Simulation summary

Cu2BeSiSeS3 (space group Pc) / HSE / calculated direct gap Eg^dir 3.32 eV / mass per unit volume 4.00 g/cm3 / energy above the lowest-energy combination of other phases 6 meV per atom
beta-boric oxide (space group Cmc2_1, no. 36) / HSE / calculated direct gap Eg^dir 10.89 eV / mass per unit volume 3.11 g/cm3; vs measured: density 3.11 g/cm³ (B2O3-II)
ThSn2O6 (space group C2/m) / HSE / calculated direct gap Eg^dir 4.60 eV / calculated band-gap energy (incl. SOC) 4.39 eV
Cs5Ga2Al3Te10 (space group I4/mcm) / HSE / calculated direct gap Eg^dir 2.17 eV
CaCoAlO4 (space group Pnma) / HSE / calculated direct gap Eg^dir 3.91 eV
CsSiAsTe (space group P-43m) / HSE / calculated direct gap Eg^dir 2.44 eV
GeMgO6Y2 (space group P2_1/c, no. 14) / HSEsol / calculated direct gap Eg^dir 6.96 eV / mass per unit volume 5.78 g/cm3 / energy above the lowest-energy combination of other phases -11 meV per atom
BiCs3O3 (space group P2_13, no. 198) / HSE / calculated direct gap Eg^dir 4.32 eV / calculated band-gap energy (incl. SOC) 4.22 eV
ordered Ge0.4Si0.6 (space group P4_12_12, no. 92) / HSE / calculated direct gap Eg^dir 2.36 eV / calculated band-gap energy (incl. SOC) 1.87 eV
AlCuGeP4Si (space group I-4, no. 82) / HSE / calculated direct gap Eg^dir 1.27 eV / calculated band-gap energy (incl. SOC) 1.08 eV
Al3C3Y (space group P-31m, no. 162) / r²SCAN / calculated direct gap Eg^dir 0.83 eV
CdH2O6V2 (space group Pnma, no. 62) / r²SCAN / calculated direct gap Eg^dir 0.61 eV
HfO6Rb4 (space group P2_12_12, no. 18) / HSEsol / calculated direct gap Eg^dir 4.52 eV / calculated band-gap energy (incl. SOC) 4.50 eV / mass per unit volume 4.86 g/cm3 / energy above the lowest-energy combination of other phases 92 meV per atom
RbY2AsTe2 (space group P63/mmc) / HSE / calculated direct gap Eg^dir 2.03 eV / calculated band-gap energy (incl. SOC) 0.62 eV
BiNaO5Si (space group C2/c, no. 15) / HSE / calculated direct gap Eg^dir 2.72 eV / calculated band-gap energy (incl. SOC) 2.76 eV
BaHfSSe2 (space group Pnma, no. 62) / HSE / calculated direct gap Eg^dir 1.43 eV / calculated band-gap energy (incl. SOC) 1.37 eV
Mn5O8 (space group Pmn2_1, no. 31) / r2SCAN+U / calculated direct gap Eg^dir 0.91 eV
Ag2HgS2Se2Sn (space group C2, no. 5) / HSE / calculated direct gap Eg^dir 0.75 eV / calculated band-gap energy (incl. SOC) 0.71 eV
CuGaMg2Te4 (space group I-42m, no. 121) / HSE / calculated direct gap Eg^dir 1.94 eV / calculated band-gap energy (incl. SOC) 1.67 eV
Ba4CuNb2O22Pb2TaTi4 (space group P4/mmm, no. 123) / HSE / calculated direct gap Eg^dir 2.53 eV
Ge2O6Sn (space group P4_2/mnm, no. 136) / HSE / calculated direct gap Eg^dir 3.30 eV / calculated band-gap energy (incl. SOC) 3.30 eV / mass per unit volume 6.54 g/cm3 / energy above the lowest-energy combination of other phases 36 meV per atom
BBe2GeN5Si (space group C2, no. 5) / HSE / calculated direct gap Eg^dir 4.71 eV / calculated band-gap energy (incl. SOC) 4.59 eV
HfSn4O10 (space group Cmmm) / HSE / calculated direct gap Eg^dir 3.08 eV / calculated band-gap energy (incl. SOC) 3.09 eV
CsTi2(PO4)3 (space group R-3c) / HSE / calculated direct gap Eg^dir 4.54 eV / mass per unit volume 3.59 g/cm3 / energy above the lowest-energy combination of other phases -3 meV per atom
MoS4Zn (space group I-4, no. 82) / HSE / calculated direct gap Eg^dir 1.48 eV
MgZrO3 (space group R3c) / HSE / calculated direct gap Eg^dir 6.46 eV
Ba6Ni2O18SrW3 (space group P-3m1, no. 164) / HSE / calculated direct gap Eg^dir 4.45 eV
Al4O9Zn3 (space group R3m, no. 160) / HSE / calculated direct gap Eg^dir 4.00 eV / mass per unit volume 4.66 g/cm3 / energy above the lowest-energy combination of other phases 157 meV per atom
N-phase sodium niobium oxide / HSE / calculated direct gap Eg^dir 4.29 eV; vs measured: NaNbO3 (Pbcm): smallest direct gap 4.45 eV (295 K, spectroscopic ellipsometry)
tetragonal lead tetrafluorostannate / GGA-PBEsol / calculated direct gap Eg^dir 3.40 eV; vs measured: PbSnF4 (fluorite, Fm-3m): band gap 3.5 eV (quenched to room temperature)
InLaN2 (space group Pna2_1, no. 33) / HSEsol / calculated direct gap Eg^dir 2.49 eV / calculated band-gap energy (incl. SOC) 2.28 eV / mass per unit volume 6.54 g/cm3 / energy above the lowest-energy combination of other phases 36 meV per atom
ordered Mg0.8Cd0.2S (space group I4/m, no. 87) / HSE06+D3 / calculated direct gap Eg^dir 3.38 eV / calculated band-gap energy (incl. SOC) 3.09 eV / mass per unit volume 3.55 g/cm3 / energy above the lowest-energy combination of other phases 25 meV per atom